First-principles data

Hf4TiN4 in I4/m / r²SCAN (remark: the magnetic order is undecided) / largest atomic magnetic moment: 0.22 μB / net magnetization: 0.05 T / Fermi-level spin polarization magnitude: 14 % / lowest energy among non-FM spin configurations, referenced to FM: -2 meV per magnetic atom
La5RhGa2 in I4/mcm / r2SCAN+rVV10 / largest atomic magnetic moment: 0.08 μB / net magnetization: 0.00 T / Fermi-level spin polarization magnitude: 0.00 % / lowest energy among non-FM spin configurations, referenced to FM: -10 meV per magnetic atom
La3BeCrS7 in P6_3 / r²SCAN / largest atomic magnetic moment: 2.66 μB / net magnetization: 0.00 T / lowest energy among non-FM spin configurations, referenced to FM: -60 meV per magnetic atom
CePtZn in Pnma / r2SCAN+rVV10 (remark: the magnetic order is undecided) / largest atomic magnetic moment: 0.86 μB / net magnetization: 0.19 T / Fermi-level spin polarization magnitude: 55 % / lowest energy among non-FM spin configurations, referenced to FM: 0.0 meV per magnetic atom
Ho2Mn2C3 in C2/m / r²SCAN (remark: 4f moments left out) / largest atomic magnetic moment: 1.72 μB / net magnetization: 0.00 T / Fermi-level spin polarization magnitude: 0.00 % / lowest energy among non-FM spin configurations, referenced to FM: -115 meV per magnetic atom
FeTa3S6 in P6_322 / r²SCAN / largest atomic magnetic moment: 3.22 μB / net magnetization: 0.00 T / Fermi-level spin polarization magnitude: 0.00 % / lowest energy among non-FM spin configurations, referenced to FM: -155 meV per magnetic atom
Co7Ir in Fm-3m / r²SCAN / largest atomic magnetic moment: 2.02 μB / net magnetization: 1.80 T / Fermi-level spin polarization magnitude: 50 % / lowest energy among non-FM spin configurations, referenced to FM: 138 meV per magnetic atom
CrVO4-type VPO4 in Cmcm / r2SCAN+U / largest atomic magnetic moment: 1.52 μB / net magnetization: 0.00 T / lowest energy among non-FM spin configurations, referenced to FM: -22 meV per magnetic atom; vs expt.: ordered moment 0.8 μB (for V, 2 K, neutron powder diffraction)
double perovskite NaLa2IrO6 / r²SCAN / largest atomic magnetic moment: 0.82 μB / net magnetization: 0.00 T / lowest energy among non-FM spin configurations, referenced to FM: -2 meV per magnetic atom
Cs2MnS2 in Ibam / r²SCAN / largest atomic magnetic moment: 4.11 μB / net magnetization: 0.00 T / lowest energy among non-FM spin configurations, referenced to FM: -149 meV per magnetic atom
HoCrTeO6 in P-31c / r2SCAN+U (remark: 4f moments left out) / largest atomic magnetic moment: 2.42 μB / net magnetization: 0.00 T / lowest energy among non-FM spin configurations, referenced to FM: -6 meV per magnetic atom
CaMg6MnO8 in P4/mmm / r2SCAN+U / largest atomic magnetic moment: 4.11 μB / net magnetization: 0.00 T / lowest energy among non-FM spin configurations, referenced to FM: -52 meV per magnetic atom
LiTiVO4 in Imma / r2SCAN+U / largest atomic magnetic moment: 1.49 μB / net magnetization: 0.00 T / lowest energy among non-FM spin configurations, referenced to FM: -8 meV per magnetic atom
TiTa4Nb4 in I4/mmm / r²SCAN / largest atomic magnetic moment: 0.61 μB / net magnetization: 0.00 T / Fermi-level spin polarization magnitude: 0.00 % / lowest energy among non-FM spin configurations, referenced to FM: -12 meV per magnetic atom
Gd4O4Se3 in Amm2 / r2SCAN+rVV10 / largest atomic magnetic moment: 6.86 μB / net magnetization: 0.00 T / lowest energy among non-FM spin configurations, referenced to FM: -6 meV per magnetic atom
Mn3Ga2Al in Cmmm / r²SCAN / largest atomic magnetic moment: 3.37 μB / net magnetization: 0.00 T / Fermi-level spin polarization magnitude: 0.00 % / lowest energy among non-FM spin configurations, referenced to FM: -60 meV per magnetic atom
CuCrSnS4 in P4_122 / r²SCAN / largest atomic magnetic moment: 2.73 μB / net magnetization: 0.00 T / lowest energy among non-FM spin configurations, referenced to FM: -22 meV per magnetic atom
GaIrO4 in Cmmm / r²SCAN / largest atomic magnetic moment: 0.70 μB / net magnetization: 0.00 T / Fermi-level spin polarization magnitude: 0.00 % / lowest energy among non-FM spin configurations, referenced to FM: -68.4 meV per magnetic atom
K2MnF6 in Fm-3m / r²SCAN / largest atomic magnetic moment: 2.43 μB / net magnetization: 0.00 T / lowest energy among non-FM spin configurations, referenced to FM: -1 meV per magnetic atom
Cu3MgV4O14 in P1 / r2SCAN+U / largest atomic magnetic moment: 0.67 μB / net magnetization: 0.04 T / lowest energy among non-FM spin configurations, referenced to FM: -10 meV per magnetic atom
V4Mo2O13 in P1 / r2SCAN+U (remark: the magnetic order is undecided) / largest atomic magnetic moment: 1.42 μB / net magnetization: 0.30 T / lowest energy among non-FM spin configurations, referenced to FM: 1 meV per magnetic atom
MnWO4 in P2/c / r2SCAN+U / largest atomic magnetic moment: 4.18 μB / net magnetization: 0.00 T / lowest energy among non-FM spin configurations, referenced to FM: -5.8 meV per magnetic atom; vs expt.: ordered moment 4.5 μB (wolframite, monoclinic P2/c, for Mn, 9 K, neutron diffraction)
YAl in Cmcm / r²SCAN / largest atomic magnetic moment: 0.11 μB / net magnetization: 0.07 T / Fermi-level spin polarization magnitude: 29 % / lowest energy among non-FM spin configurations, referenced to FM: 12 meV per magnetic atom
MnGaAl in P4/nmm / r²SCAN / largest atomic magnetic moment: 2.58 μB / net magnetization: 0.00 T / Fermi-level spin polarization magnitude: 0.00 % / lowest energy among non-FM spin configurations, referenced to FM: -25 meV per magnetic atom